{"formula": "MgO3Zn2", "sg": "No. 146", "measured": "MgO3Zn2 (alloy, P63mc): band gap 3.99 eV (film, optical transmission)", "xc": "PBEsol", "calculated widest band gap in the vicinity of the Fermi level [eV]": 1.461, "calculated occupied-unoccupied gap [eV]": 1.461}
{"formula": "Mg2SSe", "sg": "No. 115", "case": "As-for-Se substitution (AsSe), sublattice concentration 1/8", "xc": "PBEsol", "calculated widest band gap in the vicinity of the Fermi level [eV]": 1.818, "calculated occupied-unoccupied gap [eV]": 0.000}
{"formula": "Ga4InN5", "sg": "No. 160", "measured": "Ga4InN5 (alloy, P63mc): band gap 2.66 eV (film, 45 nm, band-edge photoluminescence peak)", "xc": "PBE0@PBE", "calculated widest band gap in the vicinity of the Fermi level [eV]": 2.242, "calculated occupied-unoccupied gap [eV]": 2.242}
{"formula": "CdTe2Zn", "sg": "No. 115", "case": "Bi-for-Zn substitution (BiZn), sublattice concentration 1/8", "xc": "LDA", "calculated widest band gap in the vicinity of the Fermi level [eV]": 1.046, "calculated occupied-unoccupied gap [eV]": 0.000}
{"formula": "rock-salt lithium hydride", "case": "Co-for-Li substitution (CoLi), sublattice concentration 1/27", "xc": "PBEsol0", "calculated widest band gap in the vicinity of the Fermi level [eV]": 2.895, "calculated occupied-unoccupied gap [eV]": 2.895, "total magnetic moment per cell [μB]": 2, "largest atomic spin magnetic moment [μB]": 1.716}
{"formula": "Ge7Si", "sg": "No. 156", "case": "neutral antisite Si on the Ge sublattice (SiGe) (site 5 of 7), 32-atom supercell", "xc": "HSE06@PBE", "calculated widest band gap in the vicinity of the Fermi level [eV]": 0.712, "calculated occupied-unoccupied gap [eV]": 0.712}
{"formula": "C2SiTi", "sg": "No. 156", "xc": "PBEsol", "calculated widest band gap in the vicinity of the Fermi level [eV]": 0.374, "calculated occupied-unoccupied gap [eV]": 0.374}
{"formula": "calcite-type gallium borate", "xc": "HSE06@PBE", "calculated widest band gap in the vicinity of the Fermi level [eV]": 5.593, "calculated occupied-unoccupied gap [eV]": 5.593}
{"formula": "SiC", "sg": "I-4m2", "case": "B substituting for C, under +0.5% of biaxial strain in the (001) plane, 25% B", "measured": "undoped SiC (4H, P63mc): band gap 3.26 eV (below 5 K)", "xc": "PW91", "calculated widest band gap in the vicinity of the Fermi level [eV]": 0.928, "calculated occupied-unoccupied gap [eV]": 0.000}
{"formula": "GeO4Ti", "sg": "No. 65", "xc": "PBEsol", "calculated widest band gap in the vicinity of the Fermi level [eV]": 1.248, "calculated occupied-unoccupied gap [eV]": 1.248}
{"formula": "GeSi9", "sg": "Cm", "case": "P substituting for Si (site 3 of 9), 1 in 27", "xc": "GFN1-xTB (tight binding)", "calculated widest band gap in the vicinity of the Fermi level [eV]": 0.482, "calculated occupied-unoccupied gap [eV]": 0.000}
{"formula": "chalcopyrite As2MgSn", "case": "neutral As vacancy (VAs), 32-atom supercell", "xc": "HSE06", "calculated widest band gap in the vicinity of the Fermi level [eV]": 0.571, "calculated occupied-unoccupied gap [eV]": 0.298, "largest atomic spin magnetic moment [μB]": 0.102}